Calculations on TiMo₇ intermetallic [Cmmm] with vdW-DF2 yield an electronic density of states near the Fermi level (within about 0.2 eV) of 0.543 states/eV per atom. Calculations on Ga₂La₄Si₃Ge₃ [C2] with HISS yield a theoretical energy gap of 0.00 eV. With DFT (r2SCAN), we obtain for TbOF [P4/nmm] a volume of 11.9 Å3/atom. Calculations on the strontium zinc oxide SrZnO₂ [Cmcm] with B1WC yield a theoretical energy gap of 3.49 eV. In experiments on SrZnO2 (Pnma), the band gap is 3.95 eV (nanostructure, optical absorption edge). Calculations on Cr2Sn [I4/mmm] with DFT (PBEsol) yield a bulk modulus of 192 GPa. With PBEsol+SOC, we obtain for Co₅IrNi₃ intermetallic [P31m] a magnetic moment per atom of 1.13 Bohr magnetons per atom. With hybrid DFT (HSE06), we obtain for the lithium palladium silicide LiPd₂Si [Fm3̄m] a theoretical energy gap of 0.00 eV. With HLE16, we obtain for the cesium strontium chloride Cs₂SrCl₄ [I4/mmm] (keeping the Cs₂CaCl₄ lattice) an average high-frequency dielectric constant of 2.156, an isotropically averaged refractive index n(λ → ∞) of 1.468 and a double refraction (n_e − n_o) of 0.010. Calculations on the barium strontium bismuth sulfide BaSrBi₂S₅ [Cm] ([100]–[010] shear strain: +3.6%) with DFT (PBEsol) (remark: without LO-TO splitting) yield a highest Γ-point phonon frequency of 271 1/cm. Calculations on In₂Si₂O₇ [C2/m] (uniaxial strain ∥ [001]: +2%, transverse dimensions constant) with DFT (r2SCAN) (remark: without LO-TO splitting) yield a highest Γ-point phonon frequency of 1134 1/cm. In experiments on unstrained In2Si2O7 (C2/m), the highest zone-centre phonon is 1175 cm⁻¹ (infrared spectroscopy). Calculations on Tl₂YLuTe₃S [Pm] (keeping the LaYTl₂Te₃S lattice) with DFT (r2SCAN) yield a ⟨d_NN⟩ of 3.034 angstrom and an average distance from the Lu site to its 6 nearest neighbors of 3.032 angstrom. With DFT (PBEsol), we obtain for the magnesium mercury zinc sulfide MgHg₂ZnS₄ [R3m] a minimum optical phonon frequency ω_min at the Γ point (imaginary modes negative) of 22.14 1/cm. Calculations on the magnesium vanadium germanide MgVGe [P4/nmm] (4 GPa) with r2SCAN+SOC yield an electronic density of states near the Fermi level (within about 0.2 eV) of 0.505 states/eV per atom. With DFT (r2SCAN), we obtain for Mg₂ScZn intermetallic [P4mm] (remark: doubtful) a Fermi velocity averaged over the Fermi surface of 4.201 10⁵ m/s. Calculations on CaC₄O₄ [I4₁/amd] with BEEF-vdW yield an enthalpy of formation of -1.27 eV/atom. With HISS, we obtain for the sodium silver thallium chloride Na₂AgTlCl₆ [R3] a shear modulus (VRH average) of 7.06 GPa, a VRH Young's modulus of 19.48 GPa, a second-order elastic constant C11 of 38.21 GPa, a second-order elastic constant C12 of 24.20 GPa, a second-order elastic constant C13 of 20.65 GPa and a second-order elastic constant C33 of 37.09 GPa. Calculations on the cesium lead zinc fluoride Cs₂PbZnF₆ [Fm3̄m] with LAK (remark: doubtful: it includes the strain energy of another functional's geometry) yield an enthalpy of formation of -2.94 eV/atom. With HISS, we obtain for PtAg₃ intermetallic [Pm3̄m] (+2% uniaxial strain parallel to [001]) a volume of 16.9 Å3/atom. With DFT (r2SCAN), we obtain for the magnesium mercury telluride Mg₃HgTe₄ [P4̄3m] (-1.5% uniaxial strain parallel to [001]) a minimum optical phonon frequency ω_min at the Γ point (imaginary modes negative) of 32.84 1/cm. With PBEsol+DMFT, we obtain for the titanium sulfide TiS [Cmcm] a largest persistent d-electron local moment in the paramagnet of 0.208 μB, a largest instantaneous d-shell moment m_inst of 1.622 μB and a quasiparticle mass renormalisation of 1.290. Calculations on the rubidium lithium zinc fluoride RbLiZnF₆ [P312] with hybrid DFT (HSE06) (remark: doubtful: a missing or small moment may come from starting with too little spin, or none) yield a minimum optical phonon frequency ω_min at the Γ point (imaginary modes negative) of -441.9 1/cm. Calculations on WMoSiN [Pmm2] with DFT (PBEsol) yield an electronic density of states near the Fermi level (within about 0.2 eV) of 0.415 states/eV per atom, a Fermi velocity averaged over the Fermi surface of 3.757 10⁵ m/s, a shear modulus (VRH average) of 98.91 GPa, a VRH Young's modulus of 264.3 GPa, an unscreened plasma energy averaged over polarisation directions of 4.106 eV and a (ρλ)_avg over directions of 13.99 10⁻¹⁶ Ω m². With DFT (PBEsol), we obtain for AlGa₂N₂Sb [Cm] a volume of 15.3 Å3/atom. Calculations on La₃Rb₃S₃Te₂Se [Cm] with HISS (remark: without LO-TO splitting) yield a highest Γ-point phonon frequency of 218 1/cm. With rigid-ion Morse (force field), we obtain for Ca₃SiO₅ [P4̄3m] a shear modulus (VRH average) of 34.82 GPa, a VRH Young's modulus of 93.64 GPa, a second-order elastic constant C11 of 126.3 GPa, a second-order elastic constant C12 of 87.61 GPa, a second-order elastic constant C44 of 51.59 GPa and a ν_H of 0.345. In the lab, Ca3SiO5 (phase not stated) shows a Young's modulus of 135 GPa. With SevenNet-l3i5 (machine-learned potential), we obtain for W₂V₂CN [I4̄m2] an enthalpy of formation of -0.34 eV/atom. Calculations on GdRu2 [Fd-3m] with MACE-MPA-0 (machine-learned potential) (remark: not the ground state; without LO-TO splitting) yield a highest Γ-point phonon frequency of 243 1/cm. With DFT-LDA, we obtain for CdAuAgSiS₄ [I4̄] a theoretical energy gap of 0.39 eV. With hybrid DFT (HSE06), we obtain for the barium hafnium selenide Ba₂HfSe₄ [I4/mmm] an enthalpy of formation of -1.96 eV/atom. With PET-OMat-S (machine-learned potential), we obtain for the zirconium nitride Zr₃N₂ [R3̄m] (4.5 GPa) (remark: without LO-TO splitting) a highest Γ-point phonon frequency of 478 1/cm. Calculations on Ti₃Pd intermetallic [Cmcm] with DFT (PBEsol) yield an enthalpy of formation of -0.29 eV/atom. With hybrid DFT (HSE06), we obtain for wurtzite BeO [P6₃mc] (biaxially strained by -1% in the (101̄0) plane) a theoretical minimum direct energy gap of 9.740 eV. In the lab, unstrained BeO (P63mc) shows a band gap of 10.5 eV.